formula; space group; case; method; remark; result; experiment
rhombohedral Cs3K2AuBi2; R-3m, #166; +1.8% shear strain between [0001] and [11-20]; r²SCAN; -; "hole mass (harmonic mean over directions) 0.886 m_e; energy relative to the unstrained cell 0.218 meV/atom; shear stress 0.089 GPa"; -
tetragonal CdZnS2; P-4m2, #115; +0.8% biaxial strain in the (110) plane; PBEsol; without LO-TO splitting; top optical phonon 313 cm⁻¹; -
trigonal TaMo2Si3C6; P3m1, #156; -; HSE06; doubtful: it includes the strain energy of another functional's geometry; energy of formation 0.20 eV per atom; -
orthorhombic Hf2ZrVN4; Pmmm, #47; on the lattice of Hf2ZrTiN4; r²SCAN; -; "longitudinal speed of sound in a polycrystal 6.868 km/s; transverse speed of sound in a polycrystal 4.033 km/s; elastic Debye temperature 594.2 K"; -
tetragonal LiZrCoPb; P4_222, #93; -; r²SCAN; -; "density 8.973 g/cm³; mean distance to the nearest neighbour 2.710 Å; lattice constant a 6.480 Å; lattice constant c 6.421 Å"; -
orthorhombic SrCaY4O8; Amm2, #38; -; M06-SX; -; calculated band gap 5.16 eV; -
cubic MnCo7; Fm-3m, #225; +2% biaxial strain in the (001) plane, other dimensions held; PBEsol; -; "mean distance to the nearest neighbour 2.473 Å; shortest distance from Mn to its first shell of neighbours 2.473 Å; longest distance from Mn to its first shell of neighbours 2.497 Å"; -
La2AsSe; Fmmm; -; r²SCAN; -; "density of states within about 0.4 eV of the Fermi level 0.419 states/eV per atom; energy relative to the Pmmn order -2.027 meV/atom"; -
orthorhombic Pt5Cu2Al7; Cmmm, #65; -; PET-OMat-S (machine-learned potential); -; volume 14.3 Å³ per atom; -
tetragonal VMo5Ge2; P-4m2, #115; -; r²SCAN; -; calculated band gap 0.00 eV; -
LaTaN2O; Fmmm; -; PBEsol; -; calculated band gap 0.59 eV; LaTaN2O (perovskite): optical gap = 2.0 eV (powder, from absorption onset wavelength, diffuse reflectance)
trigonal HgZn5S5Se; P3m1, #156; -; r²SCAN; -; volume 21.0 Å³ per atom; -
WZ InP; -; +1.5% shear strain between [0001] and [1-100]; vdW-DF-cx; -; mean electron mass 0.04 electron masses; InP (P63mc): electron mass = 0.078 m_e (nanostructure, along c, magneto-photoluminescence up to 29 T)
rhombohedral InAl3BP5; R3m, #160; -; HSE06; -; "calculated smallest direct gap 1.080 eV; median energy of the optical transitions 5.680 eV"; -
cubic Fe5Al3; Im-3m, #229; +1% biaxial strain in the (001) plane; PBEsol; -; "density 6.627 g/cm³; mean distance to the nearest neighbour 2.447 Å; shortest distance from Al to its first shell of neighbours 2.447 Å; longest distance from Al to its first shell of neighbours 2.447 Å; strain normal to the (001) plane -0.956 %"; -
orthorhombic MgAl2Se4; Aem2, #39; -; HSE06+BSE; -; refractive index at 589 nm with excitons 2.573; -
CoPt6Ni; P4/mmm; -; PET-OMat-S (machine-learned potential); -; energy of formation -0.07 eV per atom; -
Y2CoCrO6; R-3; -; BEEF-vdW; -; net moment 0.30 μB per atom; -
Pt3Fe3Cu2; Cmmm; on the lattice of Ni3Fe3Cu2; HSE06; -; calculated band gap 0.00 eV; -
WC-type NbN; P-6m2; +3% shear strain between [0001] and [11-20]; TASK; -; density of states within about 0.2 eV of the Fermi level 0.077 states/eV per atom; -
trigonal Mn2Rh3Sb; P-3m1, #164; -; HSE06; doubtful: it includes the strain energy of another functional's geometry; energy of formation -0.74 eV per atom; -
orthorhombic Nb3Ga4; Immm, #71; -; r²SCAN; -; bulk modulus 155 GPa; -
tetragonal Ti3W2Rh; I4/mmm, #139; I4/mmm order with 56% unlike pairs; OFR2; doubtful: it includes the strain energy of another functional's geometry; energy relative to the P4/mmm order 1.137 meV/atom; -
trigonal La2GeBr2; P-3m1, #164; +1.12% shear strain between [1-100] and [11-20]; r2SCAN+D3(BJ); doubtful; hole mass (harmonic mean over directions) 0.983 m_e; -